DFT (PBE) predicts that Si3Sb4 in No. 220 has a formation enthalpy of 0.3 eV atom⁻¹.
DFT (PBEsol) predicts that KCuH2O2 in No. 5 has an effective mass of electrons of 0.86 mₑ.
PW91 gives KMgAs in No. 129 a bulk elastic modulus of 27 GPa.
DFT (PBEsol) gives CoNiSi4 in R-3m a mean atomic volume of 13 Å3/atom.
r2SCAN+SOC gives rock-salt GaN in Fm-3m a calculated smallest valence-to-conduction band gap at the same k-point of 3.329 eV. As measured, GaN (P63mc) has a band gap of 3.4 eV (bulk).
HSE06+D3(BJ) gives cuprite Cu2O (uniaxially strained by +3% along [111], zero transverse strain) a calculated band gap Eg of 2.0 eV. In experiments on unstrained Cu2O (Pn-3m), the band gap is 2.1 eV (direct).
DFT (r2SCAN) predicts that La3Mn3Al2C2 in No. 115 (external pressure of 12 GPa) has a net magnetic moment μ of 0.9 Bohr magnetons per atom.
DFT (r2SCAN) gives ZrTi5N6 in No. 12 (biaxially strained by +2% in the (001) plane, cell otherwise fixed) an electronic density of states near the Fermi level (within about 0.4 eV) of 0.438 states/eV per atom, an energy relative to the unstrained structure of 15.30 meV atom⁻¹ and an average in-plane stress (σxx + σyy)/2 (tensile > 0) of 12.16 GPa.
rSCAN predicts that HgZn2SeTe2 in No. 156 (under biaxial strain of +4.5% in the (10-10) plane) has a calculated band gap Eg of 0.1 eV.
DFT (PBE) gives In in No. 225 a C44 of 8.40 GPa and a Poisson's ratio (Voigt–Reuss–Hill average) of 0.460. In the lab, In (tetragonal, I4/mmm) shows a Poisson's ratio of 0.4498.
DFT (PBEsol) gives BaPbZr2O6 in Amm2 (remark: doubtful) a hole effective mass mh* harmonically averaged over directions of 1.626 mₑ.
hybrid DFT (HSE06) predicts that SnSiO4 in No. 65 (under biaxial strain of +1.6% in the (001) plane) has a calculated smallest valence-to-conduction band gap at the same k-point of 3.472 eV.
PBE+D3(BJ) gives ScSe in No. 164 a mean atomic volume of 22 Å3/atom. Experimentally, ScSe (Fm-3m) has a volume of 20.09 Å³/atom (diffraction).
DFT (PBEsol) predicts that PbMoO5 in No. 38 has a mean atomic volume of 15 Å3/atom.
hybrid DFT (HSE06) gives Sn3Ge4Si5 in No. 156 a calculated band gap Eg of 0.0 eV.
PBE+D3(BJ) gives Sb2Te3 in No. 166 a min. optical phonon freq. at Γ (imag. as negative) of 52.11 cm⁻¹.